Simulation summary

formula; symmetry; case; functional; result; experimental value
In4P3Sb; Amm2; +2.4% uniaxial strain along [010]; PBE+D2; calculated Eg 0.00 eV; -
Pd4GeHf; P-6m2, no. 187; -; DFT (PBEsol); average volume per atom 15.7 A^3/atom; -
GaInO3; R3c, no. 161; -; DFT (r2SCAN); average volume per atom 11.0 A^3/atom; GaInO3 (P63/mmc): volume 11.42 Å³/atom (diffraction)
SnSi5Ge6; C2; +1% biaxial strain in the (010) plane; DFT (PBEsol); "unit-cell edge length a 12.70 Å; b-axis lattice constant 5.580 Å; c-axis lattice parameter 8.051 Å; crystallographic density Dx 4.262 g/cm³; mean distance to the closest neighbouring atom 2.422 Å; shortest Si–neighbor distance in the first coordination shell 2.402 Å"; -